At the PBEsol level, copper iron diselenide (P-42m, tetragonal) (biaxially strained by -1.5% in the (001) plane) shows a cell volume per atom of 18.7 Å³ per atom. When unstrained CuFeSe2 (P-42c) is measured, the volume is 21.12 Å³/atom (diffraction).
According to revTPSS, CsPbBr2I (Amm2, orthorhombic) has a calculated bandgap energy of 1.71 eV.
According to PBEsol, Zr3N2 (R3m, rhombohedral) has a cell volume per atom of 14.2 Å³ per atom.
At the MS2 level, cadmium(II) telluride (P63/mmc, hexagonal) (remark: doubtful: it includes the strain energy of another functional's geometry) shows a heat of formation of -0.24 eV atom⁻¹. In experiments on CdTe (β, F-43m), the formation enthalpy is -100 kJ/mol.
At the LDA level, TiPtAl2 (Pmn21, orthorhombic) shows a calculated bandgap energy of 0.00 eV.
According to r2SCAN+D3(BJ), 2H-SnS2 (P-3m1) (-2.4% biaxial strain in the (0001) plane) has a cell volume per atom of 22.2 Å³ per atom.
At the PET-OMAD-S (machine-learned potential) level, trigonal Te (P3121) shows a lowest zone-centre optic mode frequency (negative when imaginary) of 79.53 1/cm.
At the LDA level, Cs2FeCl4 (I4/mmm, tetragonal) shows a heat of formation of -1.77 eV atom⁻¹.
According to SevenNet-l3i5 (machine-learned potential), Sc3InGaN5 (R3m) has a cell volume per atom of 11.5 Å³ per atom.
At the r2SCAN level, Ga2TeS (Fmmm) (at 1.5 GPa) shows a cell volume per atom of 24.3 Å³ per atom.
At the PBE level, WO3 (Pm-3m) shows a density ρ of 6.899 g/cc, a ⟨d_NN⟩ of 1.911 Å, a cell length a of 3.821 Å and a shortest W nearest-neighbor distance of 1.911 Å. Experimentally, it has a = 3.772 Å (powder). Experimentally, WO3 (P21/c) has a density of 7.27 g/cm³ (X-ray density).
According to PBEsol, rocksalt barium monosulfide (Fm-3m, cubic) has a G_H of 25.99 GPa, a Young's modulus (Voigt–Reuss–Hill average) of 65.73 GPa, an elastic tensor component C11 of 104.2 GPa, an elastic tensor component C12 of 17.70 GPa and an elastic tensor component C44 of 18.24 GPa.
According to HSE06@PBE, anhydrite (anhydrous calcium sulfate) (Cmcm, orthorhombic) (biaxially strained by -0.5% in the (100) plane) has a calculated bandgap energy of 8.17 eV.
According to LDA, SiGe (Cm) (+3% uniaxial strain along [100]) has a ΔE vs. the undeformed cell of 7.989 meV atom⁻¹ and an axial stress under uniaxial loading (tensile positive) of 4.112 GPa.
According to LDA (VWN), GdRuNiSi2 (I-4m2, tetragonal) (+2.25% uniaxial deformation along [001]) has a near-Fermi-level density of states (DOS, window half-width ≈ 0.2 eV) of 0.508 states/eV per atom, a DOS spin polarization near E_F of -2.03 % and a max. atomic spin moment m_s of 6.943 μ_B.
According to HSEsol, InScZnO4 (R3m, rhombohedral) has a calculated bandgap energy of 3.41 eV.